Computed values

In experiments on TiPtSi (Pnma), a = 6.335, b = 3.801, c = 7.336 Å (powder XRD, on the paper's own axes). Calculations on TiPtSi [Pnma] with r2SCAN yield a lattice parameter along the a axis of 6.356 Å, a cell length b of 3.795 Å, a cell length c of 7.351 Å, a density of 10.15 g/cm3, an average nearest-neighbor distance ⟨dNN⟩ of 2.470 Å and a minimum Pt–neighbor distance d_min of 2.387 Å.

Calculations on AgCu3Si2Se6 [P1, triclinic] with PET-OMat-S (machine-learned potential) yield a transverse elastic wave velocity in the polycrystal of 2.112 km s⁻¹ and a Debye temperature ΘD from the average sound velocity of 250.6 K.

Calculations on AgRbSb2S4 [C2, monoclinic] with SG4 yield an average volume per atom of 30 Å³/atom.

In the lab, unstrained Mg2Si (Fm-3m) shows a volume of 21.22 Å³/atom (diffraction). With SevenNet-0+D3(BJ) (machine-learned potential), we obtain for antifluorite Mg2Si (biaxial ε∥ = +3%, (110) plane) an average volume per atom of 21 Å³/atom.